DFT results

PBEsol run on Co7Rh [I4/mmm] (remark: doubtful: it relaxed to a cell whose proportions differ from the given one's by over 8%) finished: density of states within about 0.2 eV of the Fermi level = 1.230 states/eV per atom, spin polarisation near the Fermi level = -75.18 %, largest spin moment on one atom = 1.790 μB
r²SCAN run on Ga2AlP3 [Cm], at 1 GPa (remark: doubtful) finished: mean electron mass = 0.29 electron masses
HSE06 run on Nb2 O7 Pb2 [C2/m, monoclinic] finished: mean distance from the Pb site to its 6 nearest neighbours = 2.527 Å
r²SCAN run on B4 Co2 Fe1 [Immm, orthorhombic] finished: net moment = 0.37 μB per atom
PBEsol run on Ga2 Na2 Se1 Te3 [Fmm2, orthorhombic], biaxial ε_∥ = +1.2%, (010) plane finished: hole mass (harmonic mean over directions) = 0.483 m_e, energy relative to the unstrained cell = 1.297 meV/atom, mean in-plane stress, positive in tension = 0.747 GPa
r2SCAN+rVV10 run on Hf5 Pb1 Se8 [C2/m, monoclinic], biaxial ε_∥ = +1%, (100) plane finished: lattice constant a = 28.11 Å, lattice constant b = 3.649 Å, lattice constant c = 6.416 Å, density = 8.768 g/cm³, mean distance to the nearest neighbour = 2.704 Å, shortest distance from Se to its first shell of neighbours = 2.630 Å
LDA run on D022 zirconium trialuminide finished: volume = 16.9 Å³ per atom
PBEsol run on Sn1 Ti3 [Pm3̄m, cubic], biaxial ε_∥ = -0.8%, (001) plane (remark: doubtful: the average over energy may be far from the value at the Fermi level itself, and can even change the other way) finished: density of states within about 0.2 eV of the Fermi level = 1.437 states/eV per atom
PBEsol run on CrIr2Ni9 [P4/mmm] finished: volume = 11.1 Å³ per atom
PBEsol run on AgSn2Te3 [Immm] finished: energy of formation = -0.20 eV per atom
HSE06 run on RbCaH3 [Pm-3m], +1.6% biaxial strain in the (001) plane finished: calculated smallest direct gap = 4.473 eV, energy relative to the unstrained cell = 1.500 meV/atom, mean in-plane stress, positive in tension = 0.881 GPa
vdW-DF2 run on zinc selenide (ZnSe) [I4/mmm, tetragonal] finished: volume = 25.3 Å³ per atom [experiment: ZnSe (F-43m): volume 22.76 Å³/atom (diffraction)]